| Crystal | Symmetry | Case | Theory | Remark | Result | observed |
|---|---|---|---|---|---|---|
| Bi2OS2 | - | 2D slab | r²SCAN | - | ionization energy 5.5 eV | - |
| Pt5S2Se3Te5 | P3m1 | P substituting for Te (site 4 of 5), 1 in 15 | HSE06+D3(BJ) | - | substitution energy 0.5 eV | - |
| rhombohedral BO3Tl | R-3c, No. 167 | - | PBE0@PBE | - | theoretical band gap 2.9 eV | - |
| triclinic BrCrTe | P-1, No. 2 | - | rVV10 | - | density 5.331 g/cm³; mean distance to the nearest neighbour 2.673 Å; mean distance from Cr to its 6 nearest neighbours 2.689 Å | - |
| rhombohedral Ge4Si9Sn | R3m, No. 160 | neutral point defect V_Si (site 3 of 9), cell size N_atoms = 42 | PBEsol | - | density of states within about 0.4 eV of the Fermi level 0.162 states/eV per atom | - |
| tetragonal AgTi3(100) surface | P4/nmm, No. 129 | film thickness 8.6 Å | SCAN+rVV10 | - | density of states within about 0.2 eV of the Fermi level 1.028 states/eV per atom | - |
| tetragonal spinel Cu2GeO4 | - | point defect Ir_Cu, 1 in every 8 substituted | r²SCAN | - | net spin moment of the cell 0.000 μB; largest spin moment on one atom 0.684 μB | - |
| triclinic Bi3O14Sb5 | P1, No. 1 | - | r²SCAN | - | density 7.171 g/cm³; mean distance to the nearest neighbour 2.017 Å; lattice constant a 6.587 Å; lattice constant b 7.439 Å; lattice constant c 7.576 Å; mean distance from Bi to its 3 nearest neighbours 2.182 Å | - |
| tetragonal La3Zn2 | I4/mmm, No. 139 | point defect Hf_La (13-fold site), 1 in every 15 substituted | PBEsol | - | density of states within about 0.4 eV of the Fermi level 0.991 states/eV per atom | - |
| wolframite-type MoNiO4 | P2/c, No. 13 | point defect Ca_Mo, 1 in every 4 substituted | HSEsol | not the ground state | theoretical widest gap near the Fermi level 1.471 eV; theoretical gap between filled and empty levels 1.471 eV; net spin moment of the cell 4 μB; largest spin moment on one atom 1.014 μB | undoped MoNiO4 (P2/c): band gap = 1.7 eV (polycrystal, 295 K, optical reflectance edge) |
| monoclinic ordered Ti5Al0.5Ga0.5 | C2/m, No. 12 | - | LDA | - | theoretical band gap 0.0 eV | - |
| rhombohedral Hf5N6Nb | R32, No. 155 | vanadium replacing hafnium (site 2 of 2), 1 in every 20 substituted | r2SCAN+SOC | doubtful: it includes the strain energy of another functional's geometry | substitution energy 2.1 eV | - |
| Sr2BiF2 | I4/mmm | (101) surface, 3.9 Å film | PET-MAD-S 1.6 (machine-learned potential) | - | surface energy 0.6 J/m2 | - |
| CsNa2F3 | Immm | (010) surface, 9.1 Å film | LDA | - | ionization energy 6.3 eV | - |
| cubic Cr2Te4Zn | Fd-3m, No. 227 | neutral point defect V_Cr, cell size N_atoms = 28 | r²SCAN | - | density of states within about 0.4 eV of the Fermi level 0.314 states/eV per atom; spin polarisation near the Fermi level 31.50 %; net spin moment of the cell 18.85 μB; largest spin moment on one atom 3.293 μB | - |
| monoclinic AlGa3In4Sb8 | Pm, No. 6 | neutral point defect In_Ga (site 2 of 3), supercell size: 32 atoms, reference: pure elements | HSE06 | doubtful: it includes the strain energy of another functional's geometry | defect formation energy 0.1 eV | - |
| rhombohedral AuMg4PdPt2 | R-3m, No. 166 | neutral point defect V_Au, supercell size: 32 atoms, reference: pure elements | rev-vdW-DF2 | doubtful: it includes the strain energy of another functional's geometry | defect formation energy 0.8 eV | - |
| Ge-III(100) surface | - | 11.9-Å-thick slab passivated with hydrogen | r²SCAN | - | distance between the film's outermost nuclei other than H 10.95 Å; shortest distance between two atoms other than H 2.447 Å | - |
| orthorhombic FeIrTa5V | Pmm2, No. 25 | - | HSE06 | - | theoretical band gap 0.0 eV | - |
| tetragonal CoFe4NiPt2(110) surface | P4mm, No. 99 | film thickness 3.8 Å | r²SCAN | - | net moment 2.0 μB/atom | - |
| tetragonal Br4F2Rb2V | I4/mmm, No. 139 | - | r²SCAN | doubtful | mean electron mass 8.26 m_e | - |
| hexagonal HfPdZn4 | P6/mmm, No. 191 | point defect Cd_Zn, 1 in every 24 substituted | r²SCAN | - | lattice constant a 4.301 Å; lattice constant c 5.750 Å; mean distance from the doped site to its 11 nearest neighbours 2.851 Å; change in volume per atom 1.263 % | - |
| rhombohedral Co3Sn4(10-11) surface | R-3m, No. 166 | film thickness 10.3 Å | LDA | - | density of states within about 0.2 eV of the Fermi level 0.976 states/eV per atom | - |
| tetragonal Ba2MnPt3Sn4 | P-4m2, No. 115 | neutral point defect Mn_Pt (5-fold site), cell size N_atoms = 30 | PBEsol | - | density of states within about 0.4 eV of the Fermi level 0.568 states/eV per atom; spin polarisation near the Fermi level -7.68 %; net spin moment of the cell 14.18 μB; largest spin moment on one atom 3.644 μB | - |